Calculated properties

Q: What does GGA-PBE give for tetragonal LaPd₂Si₂ (space group I4/mmm, tetragonal)?
A: The volumetric mass density is 7.326 g/cm^3, the mean distance to the closest neighbouring atom is 2.624 Å, the unit cell dimension a is 4.305 Å, the c is 9.976 Å and the ⟨dNN⟩ (Pd site, 4-fold coordination) is 2.508 Å.
As measured, it has a = 4.284, c = 9.862 Å (ThCr2Si2-type tetragonal, powder X-ray diffraction).

Task: estimate the EAM (force field) result for orthorhombic CoNiCu₂ (space group Cmmm, orthorhombic) (remark: without LO-TO splitting).
Answer: highest Γ-point phonon frequency 306 cm^-1

Q: What does GLLB-SC give for orthorhombic LiC (space group Immm, orthorhombic) (biaxially strained by -0.75% in the (100) plane)?
A: The computed direct band gap is 5.961 eV.

Q: What does r²SCAN+rVV10 give for hexagonal Pt₂Al (space group P6₃/mmc, hexagonal) (remark: doubtful: it includes the strain energy of another functional's geometry)?
A: The formation energy per atom is -0.8 eV atom⁻¹.
Measurements on Pt2Al (Pmma) find a formation enthalpy of -264 kJ/mol (quoted from the de Boer 1988 and Pretorius 1991 compilations).

Task: estimate the r²SCAN result for double perovskite LiSr2ReO6 (space group Fm-3m) (+2% uniaxial strain along [111]).
Answer: energy relative to the unstrained structure 2.619 meV/atom and σ (uniaxial, tension positive) 3.432 GPa

Task: estimate the GGA-PBEsol result for NaScF4 (space group P-6) (+2% biaxial strain in the (11-20) plane).
Answer: mean atomic volume 11 Å³ per atom
When unstrained NaScF4 (P31) is measured, the volume is 12.50 Å³/atom (293 K, diffraction).

Task: estimate the LDA result for trigonal Pb₂Si₄C₅Ge (space group P3m1, trigonal) (remark: doubtful: it includes the strain energy of another functional's geometry).
Answer: formation energy per atom 0.4 eV atom⁻¹

Q: What does r²SCAN+D3(BJ) give for trigonal AlB₃N₃P (space group P3m1, trigonal)?
A: The computed direct band gap is 0.973 eV.